Task: estimate the DFT-r2SCAN result for BaIr₂S₄ in P2₁/m (NSP calculation).
Answer: calculated band gap 0.00 eV

Task: estimate the DFT-r2SCAN result for H₇HfY₂ in P3̄m1.
Answer: net magnetic moment 0.00 μB/atom

Task: estimate the DFT-r2SCAN result for GaN₄Ti₃ in P3m1.
Answer: calculated band gap 0.00 eV

Q: What does r2SCAN+rVV10 give for BiBrIrPbSe₄ in C2/m (NSP calculation)?
A: The volume is 26.4 Å³/atom.

Task: estimate the r2SCAN+rVV10 result for ordered Ge₀.₄Si₀.₆Se in P4̄m2.
Answer: net magnetic moment 0.00 μB/atom

Task: estimate the DFT-r2SCAN result for a (101̄3)-oriented hexagonal perovskite Ba₅O₁₅Ta₄ surface.
Answer: surface energy 0.92 J/m2

Task: estimate the PET-MAD, harmonic, on a structure that the potential relaxed and DFT didn't result for Sr4SiSe2 in C2/m.
Answer: lowest optical phonon at Γ (negative if imaginary) by a learned potential 12 cm⁻¹, highest phonon at Γ without the LO shift by a learned potential 255 cm⁻¹, lowest phonon among the waves that double the cell (negative if imaginary) by a learned potential 5 cm⁻¹, most imaginary phonon (negative, or 0 if there is none) by a learned potential 0 cm⁻¹, top of the phonon spectrum by a learned potential 263 cm⁻¹ and mean phonon frequency by a learned potential 119 cm⁻¹

Q: What does DFT-r2SCAN give for Nb2O3 in P4/m?
A: The formation energy is -2.50 eV/atom.

Task: estimate the DFT-r2SCAN result for LaRh in P6₃/mmc.
Answer: density 8.11 g/cm³, cohesive energy 5.50 eV/atom and states at Fermi level 0.322 per eV per atom

Q: What does DFT-r2SCAN give for AlN₃Sc₂ in P3m1?
A: The volume is 11.1 Å³/atom.

Task: estimate the the RPA on the volume (on PBEsol's orbitals) result for disodium sulfate (Na₂SO₄) in Pnma.
Answer: volume by the RPA 12.38 Å³ per atom
As measured, Na2SO4 (Cmcm) has a volume of 12.57 Å³/atom (diffraction).

Task: estimate the DFT-r2SCAN result for Cu2AuGe in P21/m.
Answer: net magnetic moment 0.00 μB/atom